Computed values

Cr2Mn3Al intermetallic [P4/mmm] (at 5 GPa) was studied in PET-OMat-S (machine-learned potential), where its volume equals 11.2 Å³ per atom.
Within mBEEF, L12 TiPd3 [Pm-3m] (-1.2% biaxial strain in the (111) plane) is found to have a volume of 14.3 Å³ per atom. As measured, unstrained TiPd3 (Pm-3m) has a volume of 13.94 Å³/atom (diffraction).